PBEsol run on AuAgPd2In2 (space group P3m1) finished: calculated band gap = 0.00 eV
PBEsol run on CoPtNi6 (space group P-6m2) finished: total magnetic moment per atom = 0.74 μ_B/atom
MACE-MPA-0+D3(BJ) (machine-learned potential) run on Al2SnSi3O11 (space group P1) finished: cell volume per atom = 13.7 Å3/atom
HSE06 run on Nb3Al2Mo3 (space group Immm) finished: formation energy per atom = -0.22 eV per atom
r2SCAN run on BaCaRu2O6 (space group Pmn21), at 5 GPa finished: cell volume per atom = 11.9 Å3/atom
r²SCAN50 run on cubic antiperovskite Ca3SnO, under an applied pressure of 2 GPa finished: calculated band gap = 2.37 eV
r2SCAN run on PdCo2PtGe2 (space group Amm2) finished: average DOS within approximately ±0.4 eV of the Fermi level = 0.439 states/eV per atom, maximum local spin moment = 1.737 μ_B
r²SCAN+rVV10 run on SrAg3Al2 (space group P6/mmm), -3% uniaxial strain along [0001] finished: cell volume per atom = 20.3 Å3/atom
PBEsol run on wolframite-type ScTaO4 (space group P2/c) finished: formation energy per atom = -3.29 eV per atom
PBEsol run on ZrPtSi (space group Pnma), [001] axis strained uniaxially by -1% finished: cell volume per atom = 16.0 Å3/atom; vs experiment: unstrained ZrPtSi (Pnma): volume = 16.17 Å³/atom (295 K, diffraction)
LDA run on AsSeF (space group P21) finished: CBM effective mass = 0.45 m_e
PET-OMAD-S (machine-learned potential) run on ZrV2C2 (space group R-3m) finished: elastic modulus C44 = 50.47 GPa, ν (Hill average) = 0.309, longitudinal wave velocity of the polycrystalline aggregate = 6.914 km/s, polycrystalline transverse sound velocity = 3.631 km/s, Debye characteristic temperature from elastic data = 536.0 K
HSE06 run on Ag2ZnGeSe2Te2 (space group P1) finished: calculated band gap = 0.00 eV
r2SCAN run on Al3Te2Se2 (space group C2/m) finished: cell volume per atom = 23.7 Å3/atom
PBEsol run on Ga2In2As3Sb (space group P3m1) finished: cell volume per atom = 26.9 Å3/atom
r²SCAN+D3(BJ) run on Pt3ZrTeSe7 (space group P3m1), [11-20] axis strained uniaxially by -3% finished: average DOS within approximately ±0.4 eV of the Fermi level = 0.180 states/eV per atom, strain energy = 7.670 meV per atom, longitudinal stress in uniaxial tension (+) or compression (−) = -3.593 GPa
HSE06+D3(BJ) run on MoF5 (space group C2/m) finished: total magnetic moment per atom = 0.17 μ_B/atom
HSE06 run on RbTe (space group P-62m) finished: calculated band gap = 1.28 eV
r2SCAN run on Hf2TaC2N (space group Imm2) finished: average DOS within approximately ±0.2 eV of the Fermi level = 0.257 states/eV per atom
r2SCAN run on orthorhombic-I HfO2, applied [001]–[010] shear of +1.5% finished: average nearest-neighbor distance = 2.068 Å, shortest center-to-vertex distance in the Hf coordination polyhedron = 2.029 Å, longest Hf–neighbour distance in the first coordination sphere = 2.209 Å
HSE06+BSE run on SiH4 (space group C2/c), under an applied pressure of 8 GPa finished: median ħω of optical transitions = 7.233 eV
AM05 run on Ir2Pt7 (space group P-31m) finished: average DOS within approximately ±0.2 eV of the Fermi level = 1.614 states/eV per atom
r²SCAN+D3(BJ) run on SO3 (space group P21/c), -1% uniaxial strain along [001] finished: unit cell dimension a = 6.044 Å, unit-cell edge length b = 4.035 Å, lattice parameter c = 8.732 Å, D_calc = 2.651 g/cm3, average nearest-neighbor distance = 1.458 Å, shortest center-to-vertex distance in the S coordination polyhedron = 1.401 Å; vs experiment: SO3 (P21/c): a = 6.2, b = 4.06, c = 9.31 Å (X-ray diffraction, on the paper's own axes); unstrained SO3 (asbestos-like form, P21/c): density = 2.42 g/cm³
PET-MAD-S 1.6 (machine-learned potential) run on SnPb4SeTe4 (space group I4/mmm) finished: minimum optical phonon frequency ω_min at the Γ point (imaginary modes negative) = -90.53 cm-1